DFT results

## W2Mo2Se7Te (Cm)
r2SCAN+D3(BJ) results
lattice constant a: 27.09 Å
lattice constant b: 3.330 Å
lattice constant c: 5.759 Å

## β-Cu2HgI4 (I-42m), (101) surface, 10.8 Å film
r²SCAN results
electron affinity: 4.15 eV

## RhAl2 (Fm-3m), Ni substituting for Al, 1 in 16
MACE-MPA-0 (machine-learned potential) results
substitution energy: 1.46 eV

## HfS2, two-dimensional crystal
GGA-PBE results
theoretical widest gap near the Fermi level: 0.998 eV
theoretical gap between filled and empty levels: 0.998 eV

## tetragonal InAgSe2
GGA-PBEsol results
theoretical gap between filled and empty levels: 0.033 eV

## CrAgTe2 (#160), neutral carbon interstitial (C_i), supercell size: 28 atoms, reference: pure elements
LDA results
remark: doubtful: it includes the strain energy of another functional's geometry
formation energy: 2.90 eV

## NbP (#109)
r²SCAN results
volume: 16.0 Å³/atom

## WFe (#221)
EAM (force field) results
energy of mixing from W and Fe in the Im-3m structure: -234.5 meV/atom

## ordered Ta0.5Nb0.5Ru (#10), (100) surface plane, slab thickness = 4.5 Å
GGA-PBEsol results
surface energy: 2.37 J/m2

## Ge6S2SeTe3 (#1), neutral germanium vacancy defect (VGe) (site 5 of 6), calculated in a cell of 24 atoms
GGA-PBEsol results
mean outward shift of the defect site's first shell of neighbours: 0.002 Å
largest shift of a host atom: 0.461 Å

## AlGa2As3, (11-20)-oriented film, film thickness ~8 Å, {110}-oriented with respect to the parent cubic axes, Sb in place of the outermost As
HSE06@PBE results
ionization energy: 4.84 eV

## hexagonal LaCl3, (0001) surface plane, slab thickness = 6.5 Å
GGA-PBE results
ionization energy: 6.75 eV

## MgGeO3 (#155)
RPBE+D3 results
theoretical band gap: 2.82 eV
observed: MgGeO3 (Pbca): optical gap 5.68 eV (polycrystal, 295 K, diffuse reflectance)

## Ga3AlAs3Sb (P3m1), (11-20) surface, 8.3 Å film
GGA-PBE results
theoretical band gap: 1.16 eV

## beta-GaSe, two-dimensional crystal, 3-layer slab
r²SCAN results
ionization energy: 5.57 eV
observed: GaSe (P-6m2): ionisation energy 5.4 eV (ultraviolet photoemission in ultrahigh vacuum)

## InGaAlAs3 (Pmm2), Sn substituting for Al, 1 in 4
LDA results
remark: doubtful
substitution energy: 1.41 eV

## L12 Pd3Fe, manganese atom occupying an iron lattice site (MnFe), doped with 25% manganese
WC results
density of states within about 0.4 eV of the Fermi level: 0.872 states/eV per atom
spin polarisation near the Fermi level: -33.61 %
net spin moment of the cell: 17.51 μB
largest spin moment on one atom: 3.925 μB

## PbSnCa4O8 (#10)
r2SCAN+rVV10 results
formation energy: -2.61 eV/atom

## ordered Si0.5Ge0.25Sn0.25 (#25), in-plane biaxial strain of +2%, (001)-oriented, i.e. {001} in the tetragonal setting
LDA results
theoretical gap between filled and empty levels: 0.000 eV

## BaSi (#63), (001) surface plane, slab thickness = 10.4 Å
GGA-PBE results
work function: 2.49 eV

## Zn5MgS3Te3 (#6), gallium atom occupying a zinc lattice site (GaZn) (site 2 of 5), substituted fraction x = 1/10
GGA-PBEsol results
theoretical widest gap near the Fermi level: 0.677 eV
theoretical gap between filled and empty levels: 0.000 eV

## ordered Hf0.5Zr0.5Si (#11), (010) surface plane, slab thickness = 7.6 Å
GGA-PBE results
density of states within about 0.2 eV of the Fermi level: 0.479 states/eV per atom

## Mg3SSe2 (P3m1)
GGA-PBE results
theoretical widest gap near the Fermi level: 2.590 eV
theoretical gap between filled and empty levels: 2.590 eV

## Cd2MgS3 (#44), (010) surface plane, slab thickness = 18.4 Å
HSE06@PBE results
theoretical smallest direct gap: 2.829 eV

## Si3H, neutral silicon vacancy defect (VSi) (site 3 of 3) in a sheet, calculated in a cell of 32 atoms
r²SCAN results
theoretical gap between filled and empty levels: 0.000 eV

## AlInCu2O4 (#164)
HSEsol results
theoretical smallest direct gap: 3.099 eV

## GaInPAs (#160), neutral indium on the arsenic site (InAs), biaxial ε∥ = -0.75%, (0001) plane in the ordered lattice's basis, cell size 28 atoms
GGA-PBE results
theoretical widest gap near the Fermi level: 0.359 eV
theoretical gap between filled and empty levels: 0.000 eV

## AlN, (11-20) surface plane, slab thickness = 4.7 Å
revPBE results
electron affinity: 3.09 eV
observed: AlN (P63mc): electron affinity 1.9 eV

## ZrSrO2 (#160), (11-20) surface plane, slab thickness = 7.3 Å
HSE results
remark: doubtful
theoretical smallest direct gap: 0.406 eV

## TiGeSi (#15), (001) surface plane, slab thickness = 8.7 Å
LDA results
work function: 3.96 eV

## Al5Ga (#12), neutral aluminum vacancy defect (VAl) (site 3 of 3), calculated in a cell of 36 atoms
GGA-PBEsol results
density of states within about 0.4 eV of the Fermi level: 0.401 states/eV per atom

## Sn2Ni3Sb2 (#12)
PW91 results
density of states within about 0.2 eV of the Fermi level: 0.479 states/eV per atom